First-principles data

| compound | symmetry | system | functional | remark | cell volume per atom [Å³ per atom] | experiment |
|---|---|---|---|---|---|---|
| rhombohedral H2NbO6Ta | No. 146 | - | r2SCAN | - | 9.0 | - |
| monoclinic Mg3Se2Sn3Te4 | No. 12 | - | r2SCAN | - | 28.1 | - |
| hexagonal ordered Mg0.875Zn0.125 | No. 187 | under uniaxial strain of -1% in the [1-100] direction | PBEsol | - | 21.0 | - |
| monoclinic Nb2Se3 | No. 11 | (100) in-plane biaxial strain of +1.2% | PBEsol | - | 19.7 | unstrained Nb2Se3 (P21/m): volume = 20.02 Å³/atom (diffraction) |
| monoclinic Cd2Pb2SSe3 | No. 8 | 1.5 GPa | r2SCAN | - | 24.8 | - |
| TmCd3 | Pm-3m | - | PBEsol+U | - | 23.5 | TmCd3 (Cmcm): volume = 22.60 Å³/atom (diffraction) |
| monoclinic In3Ru7 | No. 12 | - | r2SCAN | - | 15.4 | - |
| tetragonal Ca3Pt4Y | No. 139 | under uniaxial strain of -1.5% in the [001] direction | PET-OMAD-S (machine-learned potential) | - | 20.2 | - |
| trigonal ordered Hf0.5Ti2.5C2 | No. 156 | 8 GPa | r2SCAN | - | 12.2 | - |
| monoclinic CrRh2Te4 | No. 12 | (100) in-plane biaxial strain of -2% | SevenNet-0 (machine-learned potential) | - | 23.2 | - |
| tetragonal As4HgMgPb2 | No. 82 | - | r2SCAN | - | 29.7 | - |
| rhombohedral Hg2Pb2SSe3 | No. 160 | - | PET-OMat-S (machine-learned potential) | - | 34.0 | - |
| rhombohedral Ga6InSb7 | No. 160 | - | PET-OMat-S (machine-learned potential) | - | 30.9 | - |
| layered lithium niobite | - | under uniaxial strain of +1.5% in the [1-100] direction | PET-OMAD-S (machine-learned potential) | - | 9.5 | unstrained LiNbO2 (P63/mmc): volume = 9.66 Å³/atom (diffraction) |
| monoclinic ordered SiS0.5Se1.5 | No. 12 | C2/m ordered phase, 50% dissimilar pairs | PET-MAD-S 1.6+D3(BJ) (machine-learned potential) | - | 27.4 | - |
| monoclinic Si4TaTi | No. 13 | (100) in-plane biaxial strain of +0.75% | r2SCAN | - | 14.4 | - |
| triclinic C2H5N11O2 | No. 2 | 3 GPa | PET-OMat-S+D3(BJ) (machine-learned potential) | - | 9.2 | C2H5N11O2 (P-1) at ambient pressure: volume = 10.44 Å³/atom (153 K, diffraction) |
| rhombohedral indium monoselenide | - | under uniaxial strain of -2% in the [1-100] direction | PET-OMAD-S+D3(BJ) (machine-learned potential) | - | 27.0 | - |
| tetragonal BZO | No. 140 | - | HSE06 | - | 14.7 | BaZrO3 (Pm-3m): volume = 14.73 Å³/atom (diffraction) |
| MgHg4Se2Te3 | I-4m2 | - | SG4 | - | 32.0 | - |
| orthorhombic C2FeSc | No. 38 | (001) in-plane biaxial strain of +0.8% | LDA | - | 10.0 | - |
| Nb2PtPd3 | Pmm2 | -0.75% biaxial strain in the (100) plane | r2SCAN | - | 15.5 | - |
| orthorhombic Mg4SSe2Te | No. 25 | 2 GPa | MACE-MPA-0 (machine-learned potential) | - | 26.7 | - |
| cubic I6SnTl2 | No. 225 | - | r2SCAN | - | 41.5 | - |
| hexagonal CoNiPt2 | No. 187 | - | EAM (force field) | - | 12.6 | - |
| monoclinic Cd4Cu2OS5 | No. 12 | - | PBEsol | - | 17.7 | - |
| tetragonal Co4Mo2NbTa | No. 115 | (001) in-plane biaxial strain of +0.5% | PET-OMat-S (machine-learned potential) | - | 13.7 | - |
| L12 Pd3Pu | - | - | OFR2 | not the ground state; doubtful: the cell isn't fully relaxed | 16.8 | volume = 17.29 Å³/atom (diffraction) |
| cubic CoHfOsZr | No. 216 | - | MACE-MPA-0 (machine-learned potential) | - | 17.0 | - |
| orthorhombic C6H6O7 | No. 19 | 1 GPa | PET-MAD-S 1.6+D3(BJ) (machine-learned potential) | - | 8.8 | C6H6O7 (P212121) at ambient pressure: volume = 9.64 Å³/atom (292 K, diffraction) |
| tetragonal Ga5Sc4Sr | No. 123 | - | r2SCAN | - | 20.4 | - |
| bcc Fe | Im-3m | +3% biaxial strain in the (110) plane | MACE-MPA-0 (machine-learned potential) | - | 12.3 | unstrained Fe (Im-3m): volume = 11.70 Å³/atom (8 K, diffraction) |